Compound; Symmetry; System; lab value; Method; Remark; Result
MgZnGaAl₃O₈; No. 160; -; -; PBEsol; -; volume 9.7 Å^3/atom
LaHg; P4/mmm; Ga substituting for Hg, under +3% of biaxial strain in the (001) plane, 1 in 16; -; PET-OMAD-S (machine-learned potential); -; substitution energy -0.03 eV
Li₈Se₃SO₁₆; No. 1; -; -; PBEsol; -; electron band mass 0.88 m_0
LaIn₃(1 1 1) surface; No. 221; 5.5 Å film; -; vdW-DF-C09; doubtful: it includes the strain energy of another functional's geometry; surface formation energy 0.94 J m-2
SnSb₂Te₄; No. 166; atomically thin sheet, 1 layer; -; HSE06; -; computed VBM–CBM gap 0.86 eV
AlInGa₂Zn₂O₈; No. 12; -; -; PBEsol; -; B0 176 GPa
MnNiAl₂(1 1 0) surface; No. 123; 3.9 Å film; -; PBE; -; "N(E) within ~0.2 eV of EF 0.692 states/eV per atom; spin polarization near EF 14.69 %; largest atomic spin magnetic moment 2.345 μ_B"
Bi₄Sb₂Te₉; -; substitutional lead impurity at the antimony site in a sheet, 1 in 4; -; r2SCAN; doubtful: it includes the strain energy of another functional's geometry; substitution energy -0.18 eV
InGaS₂; -; atomically thin sheet; -; r2SCAN; -; "cell length a 3.730 Å; vertical height h between the lowest and highest atoms 4.891 Å"
Ga₂Al₃P₂As₃(1 0 0) surface; No. 44; 7.9 Å film; -; PBE+D3; -; ionisation energy 5.15 eV
Al₂InGaP₃As; No. 8; -; -; SevenNet-0 (machine-learned potential); -; "ω_max(Γ) of the simulation cell 402.9 1/cm; mixing energy relative to In₃GaP₃As and Al₃GaP₃As in the Cm structure 5.227 meV/atom"
NbSiC₂; No. 186; -; -; PBEsol; -; heat of formation 0.14 eV/atom
Cr₂Tl; No. 139; neutral vacant thallium site, 27-atom cell; -; PBE; -; N(E) within ~0.4 eV of EF 0.938 states/eV per atom
Ca₄SiI₂Br₂; No. 111; -; -; PBE; -; ω_max(Γ) of the simulation cell 230.9 1/cm
alpha-Sn; Fd-3m; (001) surface, 11.6 Å film, hydrogen-capped; bulk Sn (Fd-3m): band gap 0 eV (at an unstated temperature); AM05; -; computed VBM–CBM gap 0.44 eV
Sc5InN6; P-3m1; Mn substituting for Sc (site 3 of 3), 1 in 15; -; PBEsol; -; "total spin moment ms of the cell 2 μ_B; largest atomic spin magnetic moment 2.274 μ_B"
Zr₂GeSiO₈; No. 82; neutral germanium-on-zirconium antisite defect (site 2 of 2), 24-atom cell; -; PBEsol; -; "avg. 1NN radial relaxation around the defect (+ outward, − inward) -0.049 Å; greatest distance moved by any host atom 0.101 Å"
α-tungstia; No. 129; -; WO3 (P21/c): band gap 2.7 eV (n-type); PBEsol; -; "computed largest energy gap near the Fermi level 0.373 eV; computed highest occupied to lowest unoccupied eigenvalue gap 0.373 eV"
Li4SiGeO6; Cm; (010) surface, 14.2 Å film; -; HSE06@PBE; -; computed minimum vertical band gap 6.073 eV
W₂Cr₅; No. 12; -; -; PBEsol; -; "N(E) within ~0.2 eV of EF 0.702 states/eV per atom; G_VRH 131.7 GPa; polycrystalline Young's modulus (Hill) 342.5 GPa; Poisson's ratio from the Hill-averaged bulk and shear moduli 0.300; polycrystalline longitudinal sound velocity 6.250 km s⁻¹; transverse sound velocity vt of the polycrystalline aggregate 3.340 km s⁻¹"
defect chalcopyrite CdGa2Te4; I-4; neutral Te vacancy, 35-atom cell; -; PBEsol; -; "computed largest energy gap near the Fermi level 0.847 eV; computed highest occupied to lowest unoccupied eigenvalue gap 0.847 eV"
AlVC₂; No. 156; under +2% of biaxial strain in the (0001) plane (on the ordered crystal's own axes); -; PBEsol; -; "cell length a 3.465 Å; c-axis length 8.272 Å"
β-potassium bismuth disulfide(112̄0) surface; -; 12.3 Å film; -; r2SCAN+rVV10; -; E_vac − E_CBM 2.50 eV
gallium monoselenide (GaSe); No. 187; substitutional silicon impurity at the gallium site (site 2 of 2), under +1% of biaxial strain in the (0001) plane, 1 in 16; -; PBE+D3(BJ); doubtful; "total spin moment ms of the cell 0.187 μ_B; largest atomic spin magnetic moment 0.018 μ_B"